First-principles data

Formula; Symmetry; System; Theory; Calculated energy gap [eV]; experiment
SSeTl4; C2/m; -2.4% biaxial strain in the (010) plane, other dimensions held; HSE03; 0.00; -
Se3Ti2; R-3m; -1% uniaxial strain along [11-20]; r2SCAN+rVV10+SOC; 0.00; -
BrIrTe; P3m1; -; DD-RSH-CAM; 2.02; -
Ni3Rh5; I-4m2; -; GGA-PBEsol; 0.00; -
Ag4In4S3Se5; P1; -; evGW0@PBEsol; 0.87; -
C5FeTe5; C2/c; on the lattice of C5FeSe5; r2SCAN+rVV10; 0.00; -
NbSn3S2Se6; P3m1; -; HSE06 hybrid DFT; 0.00; -
Au2CdGa; P63/mmc; -; HSE06 hybrid DFT; 0.00; -
Hf4S9TeZr; P3m1; -; HSE06+D3(BJ); 0.00; -
Ge2Mn2Tm; I4/mmm; +3% biaxial strain in the (110) plane; HSE06 hybrid DFT; 0.00; -
CaScCu2Ge2; P-3m1; -; HSE06 hybrid DFT; 0.00; -
F6ITl; R-3m; -; HSE06 hybrid DFT; 4.82; -
Ag2GeSe8SiSn2; C2; -3% biaxial strain in the (010) plane, other dimensions held; HSE06 hybrid DFT; 0.00; -
S2Se4Ti2V; P3m1; -; rev-vdW-DF2; 0.00; -
HfWCSi; R3m; at 10 GPa; GGA-PBEsol; 0.00; -
rhombohedral AlBiO3; -; -; MGGAC; 3.63; -
LuPrSe3; Cmcm; -; GGA-PBEsol; 0.00; band gap = 1.56 eV (powder, diffuse reflectance)
Mo2SSe7W2; P3m1; +1.5% biaxial strain in the (0001) plane, other dimensions held; GGA-PBEsol; 0.29; -
Co4P4SSe3; R3; +1% biaxial strain in the (11-20) plane; HSE06 hybrid DFT; 1.66; -
Pb4S4TeZn; I4/m; -; r2SCAN meta-GGA; 0.66; -
C4NbRu5; P4/mmm; -; GGA-PBEsol; 0.00; -
antipolar orthorhombic zirconia; -; +4.5% shear strain between [010] and [001]; GGA-PBEsol; 3.71; ZrO2 (phase not stated): band gap = 5.8 eV (gate oxide)
WSSe; R3m; -; GFN1-xTB (tight binding); 1.41; WSSe (P3m1): optical gap = 1.9 eV (film, 1 layer, 0 K, photoluminescence)
C14H8N2Se3; Pca21; -; DSH; 2.70; -
Pb2Hg2SSe3; P3m1; -; LDA+U; 0.25; -
MoRe2Se4Te2; P3m1; -; HSE06 hybrid DFT; 0.00; -
Al4InPSb4; I-4; at 1.5 GPa; GW (G0W0@HSE06); 1.83; -
Ir2Pb; Pnma; on the lattice of Ir2Sn; HSE06 hybrid DFT; 0.00; -
chromium nitride; I4/mmm; +2% biaxial strain in the (110) plane; PBEsol+DMFT; 0.31; -
Cd2Hg3S2Te3; Imm2; -; MS-PBEl; 0.00; -
Pt4S6Se4Ta; P3m1; -; HSE06 hybrid DFT; 0.00; -
Tl2NbBr2I4; I4/mmm; on the lattice of Cs2NbBr2I4; rVV10; 0.00; -